Calculated properties

[DFT-PBE] MoSe2, nanosheet, -0.5% uniaxial strain along a shortest lattice vector (remark: without LO-TO splitting): top zone-centre optical mode = 345 1/cm
[Stillinger-Weber (force field)] trigonal ordered Hg0.5Zn0.5S0.5Te0.5 in P3m1, at 4.5 GPa (remark: without LO-TO splitting): top zone-centre optical mode = 436 1/cm
[rVV10] trigonal PtSn3S8 in P-3m1 (remark: without LO-TO splitting): top zone-centre optical mode = 336 1/cm
[optB88-vdW] GeSe2 in P-3m1 (remark: without LO-TO splitting): top zone-centre optical mode = 255 1/cm
[DFT-r2SCAN] orthorhombic ordered Si0.375Ge0.625 in Pmm2, -1.5% biaxial strain in the (100) plane (remark: without LO-TO splitting): top zone-centre optical mode = 488 1/cm
[DFT-PBEsol] cinnabar CdTe (remark: without LO-TO splitting): top zone-centre optical mode = 170 1/cm [measured: CdTe (F-43m): highest zone-centre phonon 141 cm⁻¹ (Raman scattering)]
[DFT (LDA)] rock-salt PbTe (remark: without LO-TO splitting): top zone-centre optical mode = 49 1/cm [measured: highest zone-centre phonon 31.46 cm⁻¹ (rocksalt, 296 K, inelastic neutron scattering)]
[PBE+D3(BJ)] trigonal ordered AlTe0.25Se0.25S0.5 in P3m1, +1.5% biaxial strain in the (0001) plane (remark: without LO-TO splitting): top zone-centre optical mode = 460 1/cm